{"compound": "CsIrS₂", "space_group": "R3m", "method": "DFT (r2SCAN)", "calculated band gap [eV]": 1.57}
{"compound": "BaCdAu₂Ag", "space_group": "F222", "method": "hybrid DFT (HSE06)", "calculated band gap [eV]": 0.00}
{"compound": "NaAcPH", "space_group": "P4/nmm", "method": "hybrid DFT (HSE06)", "calculated band gap [eV]": 1.75}
{"compound": "MgZn₄O₅", "space_group": "I4/mmm", "observed": "Mg0.2Zn0.8O (wurtzite, P63mc): band gap = 3.58 eV (film, 300 K, UV-Vis transmittance and reflectance)", "method": "GW (G₀W₀@r2SCAN)", "calculated band gap [eV]": 3.25}
{"compound": "AgAlO2", "space_group": "P63/mmc", "observed": "AgAlO2 (β, cristobalite type): band gap = 2.95 eV", "method": "WC", "calculated band gap [eV]": 1.48}
{"compound": "Hf₃ZrC₄", "space_group": "P4/mmm", "method": "SCAN", "calculated band gap [eV]": 0.00}
{"compound": "Ti₄S₇O", "space_group": "P1", "method": "hybrid DFT (HSE06)", "calculated band gap [eV]": 0.36}
{"compound": "MgLu₂SnO₆", "space_group": "R3̄", "system": "lattice fixed to that of MgLa₂SnO₆", "method": "hybrid DFT (HSE06)", "calculated band gap [eV]": 5.05}
{"compound": "Hg₃In₃As₂PSe₃", "space_group": "Cm", "method": "HSEsol", "calculated band gap [eV]": 0.34}
{"compound": "In3Te4", "space_group": "R-3m", "system": "+0.75% uniaxial strain along [1-100]", "method": "DFT (LDA)", "calculated band gap [eV]": 0.00}
{"compound": "Ba₂Zn₂AsSbF₂", "space_group": "P4mm", "method": "r2SCANh", "calculated band gap [eV]": 0.65}
{"compound": "RbKCu₂Se₂", "space_group": "P3̄m1", "method": "hybrid DFT (HSE06)", "calculated band gap [eV]": 1.33}
{"compound": "beta-BeO", "system": "-0.5% uniaxial strain parallel to [001]", "observed": "unstrained BeO (wurtzite, P63mc): band gap = 10.6 eV", "method": "DFT (PBEsol)", "calculated band gap [eV]": 7.21}
{"compound": "moganite (SiO₂)", "system": "ε_biax = +0.5% in the (010) plane", "observed": "unstrained SiO2 (quartz, P3121): band gap = 9.0 eV (approximate)", "method": "HISS", "calculated band gap [eV]": 8.84}
{"compound": "BaSbO₃", "space_group": "R3̄", "system": "lattice fixed to that of BaBiO₃", "observed": "unstrained BaSbO3 (breathing-distorted cubic perovskite, Fm-3m): smallest direct gap = 2.54 eV (powder, 300 K, diffuse reflectance spectroscopy)", "method": "GW (G₀W₀@r2SCAN)", "calculated band gap [eV]": 1.68}
{"compound": "InGa₄As₅", "space_group": "Imm2", "observed": "Ga0.8In0.2As (alloy, F-43m): band gap = 1.13 eV (film, 300 K, direct, epitaxial single crystal on (100) GaAs, n = 1e17 to 1e18 cm-3, electroreflectance)", "method": "r2SCAN+rVV10", "calculated band gap [eV]": 0.62}